Simulation summary

Experimentally, Sc2O3 (Ia-3) has a volume of 11.96 Å³/atom (diffraction). According to r²SCAN, Sc₂O₃ (space group C2/m, monoclinic) has an atomic volume of 12 Å^3/atom. According to PET-OMat-S (machine-learned potential), Ta₂WMo₂ (space group I4mm, tetragonal) ((001)-plane biaxial strain: +1.5%) has an atomic volume of 17 Å^3/atom. At the GFN1-xTB (tight binding) level, CoNiSi₄ (space group R3̄m, rhombohedral) (-0.75% axial strain in the [0001] direction) shows an atomic volume of 14 Å^3/atom. At the GGA-PBEsol level, TaMoN₂ (space group P6̄m2, hexagonal) shows an atomic volume of 10 Å^3/atom. At the GGA-PBEsol level, RuCu₉Al₂ (space group P3̄m1, trigonal) (external pressure of 5 GPa) shows an atomic volume of 12 Å^3/atom. At the GGA-PBE level, PdCo (space group P3m1, trigonal) shows an atomic volume of 13 Å^3/atom. At the EAM (force field) level, MoFe (space group Cmme, orthorhombic) (+1% axial strain in the [100] direction) shows an atomic volume of 14 Å^3/atom. Experiment gives MnS2 (Pa-3) a volume of 18.76 Å³/atom (diffraction). At the GGA-PBEsol level, MnS2 (space group Pnnm) shows an atomic volume of 13 Å^3/atom. At the SevenNet-0 (machine-learned potential) level, LuPb₂AsO₆ (space group P4/mmm, tetragonal) shows an atomic volume of 14 Å^3/atom. According to DFT-LDA, Ge4OS3 (space group Pm) (-0.8% uniaxial strain along [010]) has an atomic volume of 18 Å^3/atom. At the PET-OMat-S (machine-learned potential) level, GeBi₂S₄ (space group I4̄m2, tetragonal) shows an atomic volume of 25 Å^3/atom. At the PBE+D3(BJ) level, Sb₂STe₂ (space group R3m, rhombohedral) ((0001)-plane biaxial strain: +2.25%) shows an atomic volume of 29 Å^3/atom.